Q: What does PBE give for Ca3PCl3 in Pm-3m?
A: The V/N is 26.6 Å^3/atom.
Experiment gives it a volume of 26.22 Å³/atom (diffraction).

Q: What does PET-MAD-S 1.6 (machine-learned potential) give for NbMoN2 in Cm, no. 8 (biaxially strained by +1% in the (001) plane)?
A: The V/N is 10.6 Å^3/atom.

Q: What does Stillinger-Weber (force field) give for Cd2SSe in P1?
A: The V/N is 26.2 Å^3/atom.

Task: estimate the PBE result for LaSi2 in P6/mmm, no. 191.
Answer: V/N 21.7 Å^3/atom

Q: What does SCAN give for B2 MgAg in Pm-3m, no. 221 (P = 12 GPa)?
A: The V/N is 15.6 Å^3/atom.
As measured, MgAg (Pm-3m) at ambient pressure has a volume of 16.85 Å³/atom (diffraction).

Task: estimate the r²SCAN+D3(BJ) result for HfPtS4 in P2/m, no. 10 (biaxially strained by -0.75% in the (100) plane).
Answer: V/N 20.3 Å^3/atom

Task: estimate the TPSS result for Hf2N2O in P-3m1, no. 164.
Answer: V/N 11.8 Å^3/atom

Q: What does PBE give for Al2GaAs3 in I-4m2 (+3% biaxial strain in the (110) plane)?
A: The V/N is 24.4 Å^3/atom.

Q: What does SevenNet-l3i5 (machine-learned potential) give for ZrHfO4 in Pmmn?
A: The V/N is 11.5 Å^3/atom.

Task: estimate the WC result for B2NAs in P-4m2, no. 115.
Answer: V/N 9.6 Å^3/atom

Task: estimate the PET-MAD-S 1.6 (machine-learned potential) result for Zn4SSe3 in Cm.
Answer: V/N 22.0 Å^3/atom

Task: estimate the PET-MAD-S 1.6 (machine-learned potential) result for simple cubic Bi.
Answer: V/N 34.5 Å^3/atom
In experiments on Bi (R-3m), the volume is 35.38 Å³/atom (diffraction).

Q: What does PBEsol give for FeGe2 in Fmmm, no. 69 (biaxially strained by -1% in the (110) plane)?
A: The V/N is 13.6 Å^3/atom.

Task: estimate the r²SCAN+D3(BJ) result for TiSiO4 in P2, no. 3 (uniaxial strain ε = -1.5% along [001]).
Answer: V/N 14.6 Å^3/atom

Task: estimate the PBEsol result for CdMg2ZnO4 in Pm, no. 6.
Answer: V/N 12.9 Å^3/atom

Task: estimate the rigid-ion Morse (force field) result for Ba2TiSnO6 in Pmm2, no. 25 (biaxially strained by -1.2% in the (100) plane) (remark: doubtful).
Answer: V/N 13.3 Å^3/atom

Task: estimate the AM05 result for TaWMo2Si8 in I-4m2, no. 119.
Answer: V/N 13.5 Å^3/atom

Task: estimate the PET-OMat-S (machine-learned potential) result for Ni4GeSi3 in R3, no. 146.
Answer: V/N 11.9 Å^3/atom

Q: What does MACE-MPA-0 (machine-learned potential) give for Li2TaNbO6 in R3 (R3 order with 40% unlike pairs)?
A: The V/N is 11.7 Å^3/atom.

Q: What does GFN1-xTB (tight binding) give for SiGe in P3m1, no. 156 (biaxially strained by +1% in the (0001) plane)?
A: The V/N is 23.4 Å^3/atom.

Task: estimate the PBE+D3(BJ) result for Sb2Se3 in Pnma (+1% biaxial strain in the (100) plane).
Answer: V/N 26.7 Å^3/atom
As measured, unstrained Sb2Se3 (Pnma) has a volume of 27.09 Å³/atom (diffraction).

Q: What does SevenNet-l3i5 (machine-learned potential) give for ZrTa2Fe in P4/mmm, no. 123?
A: The V/N is 17.6 Å^3/atom.

Q: What does PBEsol give for SbGaP2 in P-4m2, no. 115?
A: The V/N is 24.8 Å^3/atom.

Task: estimate the PBE result for Ni (remark: doubtful).
Answer: V/N 10.8 Å^3/atom
Experiment gives it a volume of 10.94 Å³/atom (293 K, diffraction).